{"compound": "hexagonal cadmium sulfide", "system": "at 3 GPa", "lab value": "CdS (P63mc) at ambient pressure: a = 4.14 Å; CdS (hexagonal, P63mc) at ambient pressure: density 4.826 g/cm³ (single crystal, 298 K)", "method": "r2SCAN meta-GGA", "length of lattice vector a [Å]": 4.105, "unit-cell parameter c [Å]": 6.677, "crystal density [g/cm^3]": 4.923, "average nearest-neighbor distance ⟨dNN⟩ [Å]": 2.509, "minimum first-shell distance around Cd [Å]": 2.509, "first-shell Cd bond distance (max.) [Å]": 2.514}
{"compound": "tetragonal tantalum arsenide", "space_group": "I41md, #109", "system": "at 8 GPa", "lab value": "TaAs (NbAs type, I41md) at ambient pressure: a = 3.437, c = 11.656 Å", "method": "DFT (PBEsol)", "length of lattice vector a [Å]": 3.399, "unit-cell parameter c [Å]": 11.38, "crystal density [g/cm^3]": 12.93, "average nearest-neighbor distance ⟨dNN⟩ [Å]": 2.564, "minimum first-shell distance around Ta [Å]": 2.564, "first-shell Ta bond distance (max.) [Å]": 2.575}
{"compound": "cubic Mg3HgTe4", "space_group": "P-43m, #215", "system": "at 2 GPa", "method": "HSE06 hybrid DFT", "length of lattice vector a [Å]": 6.385, "crystal density [g/cm^3]": 5.001, "average nearest-neighbor distance ⟨dNN⟩ [Å]": 2.758, "minimum first-shell distance around Mg [Å]": 2.751, "first-shell Mg bond distance (max.) [Å]": 2.751, "change in cell volume [%]": -4.667}
{"compound": "rhombohedral IGZO", "space_group": "R3m, #160", "lab value": "InGaZnO4 (amorphous): density 5.9 g/cm³ (film, X-ray reflectivity)", "method": "r2SCAN meta-GGA", "length of lattice vector a [Å]": 3.311, "unit-cell parameter c [Å]": 25.76, "crystal density [g/cm^3]": 6.395, "average nearest-neighbor distance ⟨dNN⟩ [Å]": 1.981, "minimum first-shell distance around Ga [Å]": 1.911, "first-shell Ga bond distance (max.) [Å]": 1.968}
{"compound": "K2CaCdSb2", "space_group": "P-4m2", "method": "r2SCAN meta-GGA", "length of lattice vector a [Å]": 4.990, "unit-cell parameter c [Å]": 8.395, "crystal density [g/cm^3]": 3.768, "average nearest-neighbor distance ⟨dNN⟩ [Å]": 3.258}
{"compound": "In4N3As", "space_group": "P3m1", "method": "r2SCAN meta-GGA", "length of lattice vector a [Å]": 3.689, "unit-cell parameter c [Å]": 12.39, "crystal density [g/cm^3]": 6.554, "average nearest-neighbor distance ⟨dNN⟩ [Å]": 2.222}
{"compound": "trigonal Ga5AlP4As2", "space_group": "P3m1, #156", "method": "HSE06 hybrid DFT", "length of lattice vector a [Å]": 3.912, "unit-cell parameter c [Å]": 19.50, "crystal density [g/cm^3]": 4.173, "average nearest-neighbor distance ⟨dNN⟩ [Å]": 2.350, "minimum first-shell distance around Al [Å]": 2.405, "first-shell Al bond distance (max.) [Å]": 2.526}
{"compound": "tetragonal Zn2PBr", "space_group": "I-42d, #122", "system": "-1.5% uniaxial strain along [001]", "method": "r2SCAN meta-GGA", "length of lattice vector a [Å]": 5.742, "unit-cell parameter c [Å]": 11.34, "crystal density [g/cm^3]": 4.295, "average nearest-neighbor distance ⟨dNN⟩ [Å]": 2.384, "minimum first-shell distance around P [Å]": 2.271, "first-shell P bond distance (max.) [Å]": 2.271}
{"compound": "monoclinic Ta3WCN3", "space_group": "Pm, #6", "method": "DFT (PBEsol)", "length of lattice vector a [Å]": 5.060, "b [Å]": 2.920, "unit-cell parameter c [Å]": 5.723, "crystal density [g/cm^3]": 15.33, "average nearest-neighbor distance ⟨dNN⟩ [Å]": 2.192, "∠(a, c) of the conventional cell [°]": 90.01}
{"compound": "cinnabar (HgS)", "space_group": "P3221", "system": "-1.6% biaxial strain in the (11-20) plane", "lab value": "unstrained HgS (alpha, P3121): density 8.1 g/cm³ (298 K); unstrained HgS (cinnabar, P3121): a = 4.148, c = 9.496 Å", "method": "r²SCAN+D3(BJ)", "length of lattice vector a [Å]": 4.141, "unit-cell parameter c [Å]": 9.396, "crystal density [g/cm^3]": 8.195, "average nearest-neighbor distance ⟨dNN⟩ [Å]": 2.382, "minimum first-shell distance around S [Å]": 2.380, "first-shell S bond distance (max.) [Å]": 2.384}
{"compound": "tetragonal BiAlO3", "space_group": "P4mm, #99", "system": "at 5 GPa", "lab value": "BiAlO3 (perovskite, R3c) at ambient pressure: density 8.201 g/cm³ (from unit-cell volume)", "method": "HSE06 hybrid DFT", "length of lattice vector a [Å]": 3.692, "unit-cell parameter c [Å]": 3.931, "crystal density [g/cm^3]": 8.800, "average nearest-neighbor distance ⟨dNN⟩ [Å]": 1.940, "minimum first-shell distance around Al [Å]": 1.818, "first-shell Al bond distance (max.) [Å]": 1.863}
{"compound": "orthorhombic tridymite (silica)", "space_group": "C2221, #20", "system": "+2% biaxial strain in the (100) plane", "lab value": "SiO2 (C2221): a = 5.034, b = 8.755, c = 8.212 Å (diffraction, on the paper's own axes); unstrained SiO2 (α-tridymite, C2221): density 2.26 g/cm³", "method": "HSE06 hybrid DFT", "length of lattice vector a [Å]": 5.092, "b [Å]": 9.035, "unit-cell parameter c [Å]": 8.515, "crystal density [g/cm^3]": 2.038, "average nearest-neighbor distance ⟨dNN⟩ [Å]": 1.608, "minimum first-shell distance around Si [Å]": 1.606}
{"compound": "rhombohedral barium carbonate", "space_group": "R3m, #160", "system": "+1% biaxial strain in the (0001) plane", "lab value": "unstrained BaCO3 (Pnma): density 4.3 g/cm³ (288 K)", "method": "HSE06 hybrid DFT", "length of lattice vector a [Å]": 5.389, "unit-cell parameter c [Å]": 9.152, "crystal density [g/cm^3]": 4.271, "average nearest-neighbor distance ⟨dNN⟩ [Å]": 1.577, "minimum first-shell distance around Ba [Å]": 2.736, "first-shell Ba bond distance (max.) [Å]": 2.891}
{"compound": "trigonal MgZnSe2", "space_group": "P3m1, #156", "system": "at 1.5 GPa", "method": "r2SCAN meta-GGA", "length of lattice vector a [Å]": 4.065, "unit-cell parameter c [Å]": 6.671, "crystal density [g/cm^3]": 4.308, "average nearest-neighbor distance ⟨dNN⟩ [Å]": 2.465, "minimum first-shell distance around Se [Å]": 2.438, "first-shell Se bond distance (max.) [Å]": 2.559}
{"compound": "orthorhombic InTiF5", "space_group": "Imm2, #44", "method": "r2SCAN meta-GGA", "length of lattice vector a [Å]": 7.664, "b [Å]": 8.943, "unit-cell parameter c [Å]": 3.909, "crystal density [g/cm^3]": 3.194, "average nearest-neighbor distance ⟨dNN⟩ [Å]": 1.969}
{"compound": "monoclinic Pb3STe2", "space_group": "C2/m, #12", "method": "HSE06 hybrid DFT", "length of lattice vector a [Å]": 7.750, "b [Å]": 4.475, "unit-cell parameter c [Å]": 10.96, "crystal density [g/cm^3]": 7.938, "average nearest-neighbor distance ⟨dNN⟩ [Å]": 3.132, "mean Te–neighbor distance (6 nearest neighbors) [Å]": 3.235}
{"compound": "tetragonal LaAu2Ge2", "space_group": "I4/mmm, #139", "lab value": "a = 4.422, c = 10.45 Å (ThCr2Si2-type tetragonal, 300 K, powder XRD)", "method": "DFT (PBEsol)", "length of lattice vector a [Å]": 4.412, "unit-cell parameter c [Å]": 10.47, "crystal density [g/cm^3]": 11.05, "average nearest-neighbor distance ⟨dNN⟩ [Å]": 2.697}
{"compound": "CdPb2S3", "space_group": "Immm", "system": "+1.6% biaxial strain in the (001) plane", "method": "r2SCAN meta-GGA", "length of lattice vector a [Å]": 4.120, "b [Å]": 5.988, "unit-cell parameter c [Å]": 12.17, "crystal density [g/cm^3]": 6.893, "average nearest-neighbor distance ⟨dNN⟩ [Å]": 2.812, "minimum first-shell distance around S [Å]": 2.738}
{"compound": "cubic Ba4O3F", "space_group": "Pm-3m, #221", "method": "r2SCAN meta-GGA", "length of lattice vector a [Å]": 5.527, "crystal density [g/cm^3]": 6.061, "average nearest-neighbor distance ⟨dNN⟩ [Å]": 2.764}
{"compound": "YNi2Ga", "space_group": "P63/mmc", "method": "r2SCAN meta-GGA", "length of lattice vector a [Å]": 4.106, "unit-cell parameter c [Å]": 8.935, "crystal density [g/cm^3]": 7.026, "average nearest-neighbor distance ⟨dNN⟩ [Å]": 2.509}
{"compound": "Na3InP2", "space_group": "Ibam", "method": "r2SCAN meta-GGA", "length of lattice vector a [Å]": 6.684, "b [Å]": 13.77, "unit-cell parameter c [Å]": 6.438, "crystal density [g/cm^3]": 2.755, "average nearest-neighbor distance ⟨dNN⟩ [Å]": 2.738, "minimum first-shell distance around Na [Å]": 2.832}
{"compound": "PdAg5", "space_group": "Cmmm", "system": "+1.6% biaxial strain in the (100) plane", "method": "r2SCAN meta-GGA", "length of lattice vector a [Å]": 4.007, "b [Å]": 12.30, "unit-cell parameter c [Å]": 4.130, "crystal density [g/cm^3]": 10.53, "average nearest-neighbor distance ⟨dNN⟩ [Å]": 2.852, "minimum first-shell distance around Pd [Å]": 2.854}
{"compound": "tetragonal CaPd3B", "space_group": "P4mm, #99", "method": "r2SCAN meta-GGA", "length of lattice vector a [Å]": 4.027, "unit-cell parameter c [Å]": 4.800, "crystal density [g/cm^3]": 7.897, "average nearest-neighbor distance ⟨dNN⟩ [Å]": 2.267}
{"compound": "hcp rhodium", "system": "at 8 GPa", "lab value": "Rh (Fm-3m) at ambient pressure: density 12.42 g/cm³ (initial density of shock-test samples)", "method": "r2SCAN meta-GGA", "length of lattice vector a [Å]": 2.679, "unit-cell parameter c [Å]": 4.313, "crystal density [g/cm^3]": 12.75, "average nearest-neighbor distance ⟨dNN⟩ [Å]": 2.654, "minimum first-shell distance around Rh [Å]": 2.654, "first-shell Rh bond distance (max.) [Å]": 2.679}
{"compound": "PdAu2In", "space_group": "P4/mmm", "method": "r2SCAN meta-GGA", "length of lattice vector a [Å]": 4.079, "unit-cell parameter c [Å]": 4.195, "crystal density [g/cm^3]": 14.63, "average nearest-neighbor distance ⟨dNN⟩ [Å]": 2.885}
{"compound": "tetragonal Fe5Ni", "space_group": "P4/mmm, #123", "system": "-1.5% uniaxial strain along [001]", "method": "r2SCAN meta-GGA", "remark": "not the ground state", "length of lattice vector a [Å]": 2.487, "unit-cell parameter c [Å]": 11.35, "crystal density [g/cm^3]": 7.994, "average nearest-neighbor distance ⟨dNN⟩ [Å]": 2.487, "minimum first-shell distance around Ni [Å]": 2.487, "first-shell Ni bond distance (max.) [Å]": 2.489}
{"compound": "tetragonal ZrNbAs", "space_group": "I4/mmm, #139", "system": "+0.8% biaxial strain in the (001) plane", "method": "r2SCAN meta-GGA", "length of lattice vector a [Å]": 3.937, "unit-cell parameter c [Å]": 14.45, "crystal density [g/cm^3]": 7.685, "average nearest-neighbor distance ⟨dNN⟩ [Å]": 2.771, "minimum first-shell distance around Nb [Å]": 2.784, "first-shell Nb bond distance (max.) [Å]": 2.788}
{"compound": "rhombohedral vanadium disulfide", "space_group": "R-3m, #166", "system": "+1.6% biaxial strain in the (0001) plane", "method": "r²SCAN+D3(BJ)", "length of lattice vector a [Å]": 3.220, "unit-cell parameter c [Å]": 17.73, "crystal density [g/cm^3]": 3.601, "average nearest-neighbor distance ⟨dNN⟩ [Å]": 2.349, "minimum first-shell distance around V [Å]": 2.349, "first-shell V bond distance (max.) [Å]": 2.349}
{"compound": "orthorhombic Nb2PtAl3", "space_group": "Cmmm, #65", "method": "r2SCAN meta-GGA", "length of lattice vector a [Å]": 3.634, "b [Å]": 12.27, "unit-cell parameter c [Å]": 4.279, "crystal density [g/cm^3]": 8.041, "average nearest-neighbor distance ⟨dNN⟩ [Å]": 2.708, "minimum first-shell distance around Pt [Å]": 2.687}
{"compound": "orthorhombic InAl4Sb5", "space_group": "Imm2, #44", "system": "+1.5% biaxial strain in the (001) plane", "method": "r2SCAN meta-GGA", "length of lattice vector a [Å]": 4.486, "b [Å]": 22.43, "unit-cell parameter c [Å]": 6.154, "crystal density [g/cm^3]": 4.460, "average nearest-neighbor distance ⟨dNN⟩ [Å]": 2.699, "minimum first-shell distance around In [Å]": 2.812}
{"compound": "hexagonal Cu3Zn", "space_group": "P63/mmc, #194", "method": "r2SCAN meta-GGA", "length of lattice vector a [Å]": 5.129, "unit-cell parameter c [Å]": 4.177, "crystal density [g/cm^3]": 8.936, "average nearest-neighbor distance ⟨dNN⟩ [Å]": 2.549}
{"compound": "Ra2ZnSeO6", "space_group": "Fm-3m", "method": "r2SCAN meta-GGA", "length of lattice vector a [Å]": 8.130, "crystal density [g/cm^3]": 8.560, "average nearest-neighbor distance ⟨dNN⟩ [Å]": 2.096}